{"compound": "Co3Fe3Pt2", "space_group": "P-4m2", "method": "r²SCAN", "net magnetization [μB per atom]": 1.91}
{"compound": "L10 NiPt", "system": "+1.2% equibiaxial strain in (100)", "lab value": "unstrained NiPt (disordered, Fm-3m): saturation moment per atom = 0.25 μB (disordered, vibrating sample magnetometer)", "method": "HSE06", "net magnetization [μB per atom]": 0.75}
{"compound": "C2CoLa2", "space_group": "I4/mmm", "method": "AM05", "net magnetization [μB per atom]": 0.00}
{"compound": "AlLa3MnS7", "space_group": "P6_3", "system": "ferromagnetic (0001) sheets with alternating magnetization", "method": "HSE06", "net magnetization [μB per atom]": 0.00}
{"compound": "CrNaTe2", "space_group": "R-3m", "lab value": "CrNaTe2 (P-3m1): saturation moment per atom = 0.65 μB (single crystal, in a saturating field, 2 K, SQUID magnetometry)", "method": "LDA", "net magnetization [μB per atom]": 0.75}
{"compound": "Au3Ni5", "space_group": "I-4m2", "method": "HSE12s", "remark": "doubtful: the cell isn't fully relaxed", "net magnetization [μB per atom]": 0.62}
{"compound": "Bi2FeO6Sr", "space_group": "R3", "method": "MS1", "net magnetization [μB per atom]": 0.40}
{"compound": "HgRhF6", "space_group": "R-3", "method": "LDA", "remark": "doubtful: the smearing may have much effect on the result", "net magnetization [μB per atom]": 0.11}
{"compound": "C6FeMnN6Rb2", "space_group": "Fm-3m", "system": "-1% axial strain in the [111] direction", "method": "HSE06", "net magnetization [μB per atom]": 0.06}
{"compound": "MnAuNiAl", "space_group": "Pmmm", "system": "on the lattice of MnRhNiAl", "method": "PBEsol", "net magnetization [μB per atom]": 0.94}
{"compound": "Br6CdCrTl", "space_group": "P312", "system": "cell parameters taken from TlCdCrCl6", "method": "sX-LDA", "net magnetization [μB per atom]": 0.33}
{"compound": "Mg2Sc2Co", "space_group": "I4/mmm", "system": "at 2 GPa", "method": "LAK", "net magnetization [μB per atom]": 0.21}
{"compound": "half-Heusler MnNiSb", "system": "+1.5% equibiaxial strain in (001)", "lab value": "unstrained MnNiSb (C1_b half-Heusler, F-43m): saturation moment per atom = 1.33 μB", "method": "r²SCAN", "net magnetization [μB per atom]": 1.35}
{"compound": "FeMn3Ni2", "space_group": "P4/mmm", "method": "LDA", "net magnetization [μB per atom]": 1.87}
{"compound": "CoMnPtTi", "space_group": "Pmmm", "method": "PBEsol+SOC", "net magnetization [μB per atom]": 0.84}
{"compound": "C2NiO6Pb", "space_group": "R-3m", "method": "B1WC", "net magnetization [μB per atom]": 0.20}
{"compound": "manganese(II) telluride", "space_group": "P4_2/mnm", "method": "PBEsol", "remark": "not the ground state", "net magnetization [μB per atom]": 2.45}
{"compound": "CoF4Rb2", "space_group": "I4/mmm", "method": "r²SCAN", "net magnetization [μB per atom]": 0.43}
{"compound": "K3FeO4", "space_group": "I4/mmm", "method": "PBEsol+SOC", "net magnetization [μB per atom]": 0.62}
{"compound": "delafossite cuprous ferrite", "lab value": "saturation moment per atom = 1.25 μB (delafossite, rhombohedral, powder, in a saturating field, 8 K, pulsed-field magnetization)", "method": "MS0", "net magnetization [μB per atom]": 1.25}
{"compound": "Ag2MnSb2Te6", "space_group": "C2/m", "method": "r²SCAN", "net magnetization [μB per atom]": 0.35}
{"compound": "Mn2Rh3Sb", "space_group": "P-3m1", "system": "+3% equibiaxial strain in (0001)", "method": "PBEsol", "net magnetization [μB per atom]": 1.58}
{"compound": "Cl6CoNi", "space_group": "R-3m", "method": "rev-vdW-DF2", "net magnetization [μB per atom]": 0.12}
{"compound": "BaRuNi3O8", "space_group": "R-3m", "method": "r²SCAN", "net magnetization [μB per atom]": 0.45}
{"compound": "Al3CoPtRu", "space_group": "P4mm", "system": "+3% equibiaxial strain in (001)", "method": "BLYP", "net magnetization [μB per atom]": 0.05}
{"compound": "Ba2IrLaO6", "space_group": "C2/m", "system": "+0.5% equibiaxial strain in (001)", "method": "PBEsol", "net magnetization [μB per atom]": 0.20}
{"compound": "FeGePrSi", "space_group": "Amm2", "system": "-3% [001] uniaxial strain, lateral dimensions fixed", "method": "PBEsol", "net magnetization [μB per atom]": 0.46}
{"compound": "EuGe3", "space_group": "P6_3/mmc", "method": "LDA (VWN)", "net magnetization [μB per atom]": 1.69}
{"compound": "Au3InMn", "space_group": "P2_1/m", "method": "HISS", "net magnetization [μB per atom]": 0.91}
{"compound": "B2 iron monoaluminide", "method": "LDA", "net magnetization [μB per atom]": 0.32}
{"compound": "Nb2MoReS8", "space_group": "P3m1", "method": "HSEsol", "net magnetization [μB per atom]": 0.08}
{"compound": "Fe2Pd5", "space_group": "C2/c", "system": "-2.4% axial strain in the [010] direction", "method": "r²SCAN", "net magnetization [μB per atom]": 1.17}